Computed values

* B2 In1 N2 P1 in I-4m2: r2SCAN+rVV10 atomic volume 11 Å³/atom
* Ge3Si in P-4m2, +3% biaxial strain in the (001) plane: GGA-PBEsol atomic volume 23 Å³/atom
* hafnium nickel germanide (HfNiGe) in F-43m, -2.4% biaxial strain in the (001) plane: WC atomic volume 16 Å³/atom
* C2 Hf1 Si1 in P3m1, +2% uniaxial strain along [1-100]: LDA atomic volume 13 Å³/atom
* delta-titanium hydride in Fm-3m: r²SCAN atomic volume 7 Å³/atom; vs experiment: volume 7.42 Å³/atom (diffraction)
* rock-salt scandium nitride, at 6 GPa: r²SCAN atomic volume 11 Å³/atom; vs experiment: ScN (Fm-3m) at ambient pressure: volume 11.46 Å³/atom (diffraction)
* hexagonal diamond silicon in P6_3/mmc, +1% biaxial strain in the (0001) plane: SCC-DFTB (tight binding) atomic volume 21 Å³/atom; vs experiment: unstrained Si (Fd-3m): volume 20.02 Å³/atom (diffraction)
* LiAg in P4/nmm, 4 + 4 superlattice: MACE-MPA-0 (machine-learned potential) atomic volume 18 Å³/atom; vs experiment: LiAg (Pm-3m): volume 15.90 Å³/atom (diffraction)
* gallium aluminum phosphide (GaAlP2) in P3m1, +2% uniaxial strain along [0001]: GGA-PBE atomic volume 21 Å³/atom
* iridium diselenide in P4_2/mnm: SCAN atomic volume 20 Å³/atom; vs experiment: IrSe2 (Pnma): volume 19.35 Å³/atom (diffraction)
* Al in Fm-3m, at 6 GPa: GGA-PBEsol atomic volume 15 Å³/atom; vs experiment: Al (Fm-3m) at ambient pressure: volume 16.60 Å³/atom (diffraction)
* hexagonal NiSe in P63/mmc: GGA-PBE atomic volume 15 Å³/atom; vs experiment: volume 15.55 Å³/atom (diffraction)